Calculated properties

When CeGa in Cmcm is calculated with rMS-RPBEl, the computed band gap is 0.00 eV. When Fe3UB2 in P6/mmm (+3% biaxial strain parallel to (0001)) is calculated with DFT-r2SCAN, the lattice constant a is 5.223 Å, the lattice constant c is 2.758 Å, the density is 10.88 g/cm³, the mean distance to the nearest neighbour is 2.163 Å, the shortest distance from B to its first shell of neighbours is 2.043 Å and the longest distance from B to its first shell of neighbours is 2.043 Å. Experimentally, unstrained Fe3UB2 (P6/mmm) has a = 5.051, c = 2.997 Å (diffraction).